Simulation summary

Compound & Space group & System & Method & Remark & Highest phonon wavenumber at q = 0 (without LO–TO splitting) [cm⁻¹] & measured \\
\hline
Gd2O2Te & I4/mmm & - & SevenNet-l3i5+D3(BJ) (machine-learned potential) & without LO-TO splitting & 486 & - \\
zinc-blende CdSe & F-43m & - & bond-order (force field) & without LO-TO splitting & 226 & zone-centre TO phonon = 169 cm⁻¹ (zincblende, 300 K) \\
WO3 & P4/nmm & ε_[001] = +1.5%, uniaxial & DFT (PBEsol) & without LO-TO splitting & 1038 & - \\
rock-salt ScN & Fm-3m & - & DFT (r2SCAN) & without LO-TO splitting & 307 & ScN (Fm-3m): highest zone-centre phonon = 340.7 cm⁻¹ (film, spectroscopic ellipsometry) \\
Th2Ag & I4/mcm & - & DFT (r2SCAN) & without LO-TO splitting & 149 & - \\
ordered Hf0.5Ti0.5B & R-3m & - & DFT (PBE) & without LO-TO splitting & 510 & - \\
NaScSn2O6 & I-42m & - & SevenNet-l3i5 (machine-learned potential) & without LO-TO splitting & 752 & - \\
tetragonal SrTiO3 & I4/mcm & -2.4% (001) biaxial strain & DFT (PBE) & without LO-TO splitting & 816 & unstrained SrTiO3 (cubic perovskite, Pm-3m): highest zone-centre phonon = 546 cm⁻¹ (earlier experimental reports) \\